Ba$_{2}$SnS$_{4}$ [#14] / r2SCAN / κ$_{L}$ along the highest-κ direction at 300 K (r2SCAN, BTE) 0.52 W/m-K
Cu$_{2}$In$_{2}$SeS$_{3}$ [#5] / BSE on r2SCAN / linear dichroism in S K-edge XAS 0.10 Mb / energy of the first S K-edge peak below the conduction band minimum (BSE) -0.9 eV
ZnBeSi$_{2}$N$_{4}$ [#7], (110) face / r2SCAN (remark: may be polar) / E$_{surf}$ 2.18 J m-2
Rh$_{2}$TiGe [#139] / r2SCAN / calculated density 9.62 g/cm^3 / energy relative to the most stable decomposition products -25 meV per atom / E$_{coh}$ per atom 5.69 eV atom⁻¹ / total DOS at the Fermi energy 0.28 per eV per atom
NdTb [#194] / r2SCAN / V/N 33.7 A^3/atom
BaGaGe [#194] / r2SCAN / enthalpy of formation -0.65 eV atom⁻¹
columbite MgNb$_{2}$O$_{6}$ / r2SCAN, at 300 K with vibrations / r2SCAN volume at 300 K including vibrational effects 11.47 A^3/atom; vs experiment: volume 11.31 Å³/atom (diffraction)
KSmS2 [R-3m] / r2SCAN (remark: 4f moments left out) / net magnetic moment μ 0.00 Bohr magnetons per atom
NaLu$_{2}$F$_{7}$ [#35], (110) face / r2SCAN / E$_{surf}$ 0.51 J m-2
ZnMnFe$_{4}$O$_{8}$ [#216] / HSE06 / calculated bandgap 1.74 eV
rutile-type VF$_{2}$ / r2SCAN / largest local moment 2.26 μ_B / saturation magnetization 0.00 T / energy by which FM order is favored over the best competing order -8 meV per magnetic atom
Ca$_{3}$SnH$_{2}$ [#63], (110) face / r2SCAN / E$_{surf}$ 0.69 J m-2
Ba$_{3}$CdTa$_{2}$O$_{9}$ [#164] / r2SCAN / net magnetic moment μ 0.00 Bohr magnetons per atom
AlSe [#160] / Boltzmann equation in r2SCAN+rVV10 / off-diagonal share of the lattice thermal conductivity at 300 K from r2SCAN Boltzmann transport 0.12 % / ratio of maximum to minimum directional lattice thermal conductivity at 300 K from the Boltzmann transport equation with the r2SCAN functional 18.20 / r2SCAN BTE phonon thermal conductivity κ$_{ph}$ in the direction of poorest heat conduction at 300 K 1.92 W/m-K / average relative linewidth ⟨Γ/ω⟩ at 300 K from the r2SCAN phonon Boltzmann equation 0.61 % / isotropically averaged lattice contribution to the thermal conductivity at 300 K (vdW-corrected r2SCAN) 24.0 W/m-K
LiAlTe$_{2}$ [#122] / r2SCAN / lattice thermal conductivity κ$_{a}$ at 300 K from r2SCAN BTE calculations 6.39 W/m-K / lattice thermal cond. κ$_{latt}$ ∥ b (T = 300 K, r2SCAN, Boltzmann eq.) 6.39 W/m-K / κ$_{L}$,c(300 K) from DFT (r2SCAN) + phonon BTE 8.60 W/m-K / phonon MFP at 50% of cumulative κ$_{L}$ at 300 K from the Boltzmann transport equation with r2SCAN 112.1 nm / average lattice thermal conductivity κ$_{L}$ at 300 K without isotope scattering (Boltzmann transport equation, r2SCAN) 7.44 W/m-K / four-phonon (4ph) share of scattering among the phonons responsible for heat transport at 300 K from the Peierls–Boltzmann equation in r2SCAN 14.4 %
Cu$_{2}$ZnGeTeS$_{3}$ [#8], (001) face / r2SCAN (remark: may be polar) / E$_{surf}$ 0.86 J m-2